First-principles data

CuAu-type NbIr, -1.6% equibiaxial strain in (100)
functional: vdW-DF3-opt2
D(E) averaged from about 0.2 eV below to about 0.2 eV above EF: 0.786 states/eV per atom
avg. Fermi velocity vF: 6.355 10⁵ m/s
average in-plane stress (tensile positive): -8.755 GPa

NiAs-type IrSn [P6₃/mmc], at 3 GPa
functional: DFT-HSE06
D(E) averaged from about 0.2 eV below to about 0.2 eV above EF: 0.278 states/eV per atom
avg. Fermi velocity vF: 10.49 10⁵ m/s

Nb3Zr2W3 [Immm], +3.6% shear strain between [100] and [001]
functional: DFT-r2SCAN
D(E) averaged from about 0.2 eV below to about 0.2 eV above EF: 0.993 states/eV per atom
strain-induced change in total energy: 3.789 meV/atom
shear component of the stress tensor: 1.933 GPa

Ta2SC [P63/mmc]
functional: rVV10
D(E) averaged from about 0.2 eV below to about 0.2 eV above EF: 0.403 states/eV per atom

CrRhAs [P6̄2m], parallel spin alignment
functional: DFT-r2SCAN
D(E) averaged from about 0.2 eV below to about 0.2 eV above EF: 0.477 states/eV per atom
spin polarisation near the Fermi level: 48.55 %
maximum site-projected spin moment: 3.393 μ_B
expt.: CrRhAs (P-62m): ordered moment = 2.21 μB (for Cr, 3.5 K, neutron powder diffraction)

CaPdS₂O [Cmcm]
functional: DFT-PBEsol
D(E) averaged from about 0.2 eV below to about 0.2 eV above EF: 0.487 states/eV per atom

Ca₅PdAg₄ [P4/mmm], uniaxial strain ε = +0.5% along [100]
functional: MS-B86bl
D(E) averaged from about 0.2 eV below to about 0.2 eV above EF: 0.571 states/eV per atom

LaPt [P6₃/mmc]
functional: BEEF-vdW
D(E) averaged from about 0.2 eV below to about 0.2 eV above EF: 0.572 states/eV per atom
avg. Fermi velocity vF: 4.919 10⁵ m/s

HfTaW₂C₄ [C2/m]
functional: vdW-DF-cx
D(E) averaged from about 0.2 eV below to about 0.2 eV above EF: 0.224 states/eV per atom

YNiAu₄ [F4̄3m], at the lattice parameters of YPdAu₄
functional: rSCAN
D(E) averaged from about 0.2 eV below to about 0.2 eV above EF: 0.668 states/eV per atom

UHg2 [P6/mmm]
functional: HISS
D(E) averaged from about 0.2 eV below to about 0.2 eV above EF: 0.317 states/eV per atom
spin polarisation near the Fermi level: 5.09 %
maximum site-projected spin moment: 2.810 μ_B

Ni₃Au₂AgIn₂ [Amm2]
functional: DFT-r2SCAN
remark: doubtful: the average over energy may be far from the value at the Fermi level itself, and can even change the other way
D(E) averaged from about 0.2 eV below to about 0.2 eV above EF: 0.538 states/eV per atom

ScMn₂Ga₄ [I4/mmm]
functional: rev-vdW-DF2
D(E) averaged from about 0.2 eV below to about 0.2 eV above EF: 0.627 states/eV per atom
spin polarisation near the Fermi level: 0.18 %
maximum site-projected spin moment: 2.357 μ_B

Mo3Au [Pm-3n]
functional: LAK
D(E) averaged from about 0.2 eV below to about 0.2 eV above EF: 0.682 states/eV per atom

Mo2Ga2C [P63/mmc]
functional: DFT-PBEsol
D(E) averaged from about 0.2 eV below to about 0.2 eV above EF: 0.398 states/eV per atom

InBP₂ [P3m1], +1.5% equibiaxial strain in (0001)
functional: DFT-PBEsol
D(E) averaged from about 0.2 eV below to about 0.2 eV above EF: 0.156 states/eV per atom
strain-induced change in total energy: 3.908 meV/atom
average in-plane stress (tensile positive): 2.387 GPa